At the HSE06 level, Mn replacing Nb (Mn(Nb)) (site 2 of 2) in triclinic NbS3 (1 in 8) (remark: doubtful) shows a theoretical largest spacing between adjacent energy levels near the Fermi level of 0.546 eV and a theoretical ε(lowest unoccupied) − ε(highest occupied) of 0.546 eV. In experiments on undoped NbS3 (P-1), the band gap is 1.0 eV (photoconduction edge).

At the DD-r2SCANH+SOC level, Pb replacing Se (Pb(Se)) (site 2 of 2) in SeO2 in Pmc21 (6.25% Pb) (remark: doubtful) shows a theoretical largest spacing between adjacent energy levels near the Fermi level of 2.815 eV.

According to HSE06, Pt substituting for Be in BeO in P42/mnm (3.12% Pt) has a theoretical largest spacing between adjacent energy levels near the Fermi level of 2.562 eV, a theoretical ε(lowest unoccupied) − ε(highest occupied) of 2.383 eV, a net spin magnetic moment per cell of 2 μB and a highest spin moment of any atom of 1.122 μB. When undoped BeO (P63mc) is measured, the band gap is 10.6 eV.

According to r2SCAN, Ge replacing Cu (Ge(Cu)) in stannite-type Cu2CdSiTe4 (1 in 8) has a theoretical largest spacing between adjacent energy levels near the Fermi level of 0.328 eV and a theoretical ε(lowest unoccupied) − ε(highest occupied) of 0.000 eV.

According to HSE06, Li replacing Ta (Li(Ta)) in Ba2LaTaO6 in R-3 (1 in 4) has a theoretical largest spacing between adjacent energy levels near the Fermi level of 2.797 eV, a net spin magnetic moment per cell of 4 μB and a highest spin moment of any atom of 0.447 μB.

At the PBE0 level, the neutral W vacancy (V(W)) (6-fold site) in YAgW2O8 in C2/m (24-atom cell) shows a theoretical largest spacing between adjacent energy levels near the Fermi level of 2.411 eV, a theoretical ε(lowest unoccupied) − ε(highest occupied) of 2.411 eV, a net spin magnetic moment per cell of 2 μB and a highest spin moment of any atom of 0.557 μB.

According to PBEsol, Cu replacing Mn (Cu(Mn)) in MnBiVO5 in P1 (1 in 4) has a theoretical largest spacing between adjacent energy levels near the Fermi level of 0.340 eV and a theoretical ε(lowest unoccupied) − ε(highest occupied) of 0.340 eV. Experimentally, undoped MnBiVO5 (P-1) has a band gap of 1.8 eV (powder, diffuse reflectance).

According to r2SCAN, Ge replacing Al (Ge(Al)) (site 2 of 2) in ordered Sc0.4Ga0.2Al0.4N in R3m (1 in 8) has a theoretical largest spacing between adjacent energy levels near the Fermi level of 1.567 eV and a theoretical ε(lowest unoccupied) − ε(highest occupied) of 0.000 eV.

At the HSE06 level, neutral Na on the Zr site (Na(Zr)) in Na2MgZrSe4 in P2/m (32-atom cell) shows a theoretical largest spacing between adjacent energy levels near the Fermi level of 2.006 eV and a theoretical ε(lowest unoccupied) − ε(highest occupied) of 0.000 eV.

According to HSE06, S substituting for O (site 2 of 3) in Ag6Mo2O7F3Cl in P3m1 (1 in 14) has a theoretical largest spacing between adjacent energy levels near the Fermi level of 2.341 eV and a theoretical ε(lowest unoccupied) − ε(highest occupied) of 2.341 eV.

At the LMBJ level, the neutral S vacancy (V(S)) in BaHSI in P63mc (32-atom cell) shows a theoretical largest spacing between adjacent energy levels near the Fermi level of 4.877 eV and a theoretical ε(lowest unoccupied) − ε(highest occupied) of 4.877 eV.

According to DSH, Cd substituting for In (site 1 of 2) in ZnIn2GeO6 in R3 (1 in 8) (remark: doubtful: the run may have ended in a false, metastable or unconverged electronic or spin state) has a theoretical largest spacing between adjacent energy levels near the Fermi level of 2.869 eV, a theoretical ε(lowest unoccupied) − ε(highest occupied) of 0.000 eV and a highest spin moment of any atom of 0.187 μB.

At the r2SCAN0 level, CaOF in C2/m shows a theoretical largest spacing between adjacent energy levels near the Fermi level of 6.947 eV and a theoretical ε(lowest unoccupied) − ε(highest occupied) of 6.947 eV.

According to DD-r2SCANH, Te substituting for Zn in stannite Cu2ZnGeS4 in I-42m (1 in 5) has a theoretical largest spacing between adjacent energy levels near the Fermi level of 1.617 eV and a theoretical ε(lowest unoccupied) − ε(highest occupied) of 1.617 eV. Experimentally, undoped Cu2ZnGeS4 (stannite, I-42m) has a band gap of 2.25 eV (300 K, direct).

At the HSE06 level, LiRaFeF6 in P312 shows a theoretical largest spacing between adjacent energy levels near the Fermi level of 5.328 eV, a theoretical ε(lowest unoccupied) − ε(highest occupied) of 5.328 eV and a highest spin moment of any atom of 4.262 μB.

According to r2SCAN+rVV10, Cu replacing Ag (Cu(Ag)) in AgAlS2 in R-3m (7.69% Cu) has a theoretical largest spacing between adjacent energy levels near the Fermi level of 2.031 eV and a theoretical ε(lowest unoccupied) − ε(highest occupied) of 2.031 eV. Experimentally, undoped AgAlS2 (chalcopyrite, I-42d) has a band gap of 3.13 eV.

According to PBEsol, Sn replacing Ge (Sn(Ge)) (site 1 of 2) in GeS2 in Fdd2 (1 in 12) has a theoretical largest spacing between adjacent energy levels near the Fermi level of 2.330 eV and a theoretical ε(lowest unoccupied) − ε(highest occupied) of 2.330 eV. Experimentally, undoped GeS2 (amorphous) has an optical gap of 3.07 eV (298 K, Tauc gap).

According to HSE06, a neutral Al vacancy (site 5 of 5) in GaAl5As5Sb in Pm (48-atom cell) has a theoretical largest spacing between adjacent energy levels near the Fermi level of 1.259 eV and a theoretical ε(lowest unoccupied) − ε(highest occupied) of 0.000 eV.

At the r2SCANh level, S substituting for Cl in Rb2AgCuBr4Cl2 in I4/mmm (1 in 8) (remark: doubtful) shows a theoretical largest spacing between adjacent energy levels near the Fermi level of 0.408 eV, a theoretical ε(lowest unoccupied) − ε(highest occupied) of 0.408 eV, a net spin magnetic moment per cell of 3 μB and a highest spin moment of any atom of 0.533 μB.

According to PBEsol, Ge substituting for Zn in ilmenite-type ZnSiO3 in R-3 (1 in 8) has a theoretical largest spacing between adjacent energy levels near the Fermi level of 2.218 eV and a theoretical ε(lowest unoccupied) − ε(highest occupied) of 2.218 eV.

According to WC, CuPtBiS3 in P212121 has a theoretical largest spacing between adjacent energy levels near the Fermi level of 0.456 eV and a theoretical ε(lowest unoccupied) − ε(highest occupied) of 0.456 eV.

According to LC-ωPBE, Sn replacing Pb (Sn(Pb)) in galena (PbS) in Fm-3m (3.7% Sn) has a theoretical largest spacing between adjacent energy levels near the Fermi level of 4.590 eV and a theoretical ε(lowest unoccupied) − ε(highest occupied) of 4.590 eV. As measured, undoped PbS (NaCl type, Fm-3m) has a band gap of 0.42 eV (300 K, direct).

According to r2SCAN+rVV10, Pb substituting for Cu in Cu2CdSnSeTe3 in Cm (1 in 8) has a theoretical largest spacing between adjacent energy levels near the Fermi level of 0.211 eV and a theoretical ε(lowest unoccupied) − ε(highest occupied) of 0.000 eV.

At the SOGGA level, Ga4Al3Sb7 in R3 shows a theoretical largest spacing between adjacent energy levels near the Fermi level of 0.702 eV and a theoretical ε(lowest unoccupied) − ε(highest occupied) of 0.702 eV.